## NiPtBi3 (P21/m), -0.75% uniaxial strain along [001]
SG4 results
DOS near E$_F$ (about ±0.2 eV): 0.527 states/eV per atom

## triclinic CuFeBr$_2$I$_2$ (P1)
r²SCAN+rVV10 results
m$_e$*: 4.60 m_0

## tetragonal TiNb$_2$Cd (P4$_2$/mmc)
LDA results
remark: doubtful: it includes the strain energy of another functional's geometry
formation energy from the elements: 0.10 eV atom⁻¹

## monoclinic Ca$_2$CrNbO$_6$ (C2/m)
HSE06 results
largest local magnetic moment (spin contribution): 2.812 Bohr magnetons

## tetragonal CoVAl (I4mm)
LDA results
DOS near E$_F$ (about ±0.2 eV): 0.960 states/eV per atom
⟨v$_F$⟩: 2.023 10⁵ m/s

## monoclinic K$_2$Li$_2$HfS$_4$ (C2/m)
HSE06 results
average distance from the S site to the atoms in its nearest-neighbour shell: 2.470 Å

## orthorhombic Co$_2$PtSiGe (Amm2), at 6 gigapascals
PBEsol results
DOS near E$_F$ (about ±0.4 eV): 0.789 states/eV per atom
largest local magnetic moment (spin contribution): 0.806 Bohr magnetons

## trigonal MgHg$_5$S$_2$Te$_4$ (P3m1)
PBEsol results
volume: 31.2 Å^3/atom

## orthorhombic Mn$_2$HfTeO$_8$ (Cmmm), AFM stacking of FM (001) layers
r2SCAN results
largest local magnetic moment (spin contribution): 3.704 Bohr magnetons
ΔE vs. FM start: -50.46 meV per Mn atom

## rhombohedral ScZrP$_2$ (R$\bar{3}$m)
PBEsol results
formation energy from the elements: -1.52 eV atom⁻¹

## monoclinic RuPdPt$_6$Ge$_4$ (Pm)
SevenNet-0 (machine-learned potential) results
formation energy from the elements: -0.39 eV atom⁻¹

## tetragonal MnPd$_3$Zn$_4$ (P4/mmm), (001) biaxial strain, ε = +2%
MACE-MPA-0 (machine-learned potential) results
volume: 14.5 Å^3/atom

## monoclinic MgLa$_2$FeO$_6$ (C2/m)
WC results
DOS near E$_F$ (about ±0.2 eV): 0.531 states/eV per atom
spin polarization near E$_F$: -100 %
largest local magnetic moment (spin contribution): 1.633 Bohr magnetons

## BaNiF6 (R-3m)
AM05 results
remark: doubtful
m$_e$*: 2.29 m_0

## monoclinic Na$_2$YBiO$_4$ (P2/m)
LDA results
directional harmonic mean hole mass ⟨1/m$_h$*⟩⁻¹: 1.006 m_0

## monoclinic Ca$_3$RhCu (P2$_1$/m), (100) biaxial strain, ε = +1.6%
optPBE-vdW results
remark: doubtful
DOS near E$_F$ (about ±0.2 eV): 0.380 states/eV per atom

## monoclinic ordered CoSi$_{0.5}$Ge$_{0.5}$ (Cm)
MACE-MPA-0 (machine-learned potential) results
volume: 12.5 Å^3/atom

## cubic MgZrRhIn (F$\bar{4}$3m)
LDA results
theoretical minimum direct band gap: 1.068 eV

## orthorhombic MnFe$_2$ (Fmmm), (001) biaxial strain, ε = -0.8%
PBEsol results
total magnetic moment per atom: 1.63 μB/atom

## 1T-NbSe2 (P-3m1), -1.2% uniaxial strain along [11-20]
LDA results
volume: 20.2 Å^3/atom
lab value: unstrained NbSe2 (P-6m2): volume = 21.56 Å³/atom (diffraction)

## tetragonal Pd$_5$Ag$_2$Se (I4mm)
PBEsol results
remark: without LO-TO splitting
maximum zone-center phonon frequency (no LO-TO splitting): 243 cm-1

## hexagonal Mn$_4$C$_2$PSe (P$\bar{6}$m2)
PBEsol results
total magnetic moment per atom: 0.80 μB/atom

## trigonal PbHg$_2$Se$_2$Te (P3m1)
PET-OMAD-S (machine-learned potential) results
lowest optical phonon frequency at Γ (imaginary shown as negative): -52.58 cm-1

## triclinic C$_{18}$H$_{22}$Al$_2$O$_4$Se$_2$ (P$\bar{1}$)
rVV10 results
remark: doubtful: the cell isn't fully relaxed
volume: 10.8 Å^3/atom
lab value: volume = 11.39 Å³/atom (163 K, diffraction)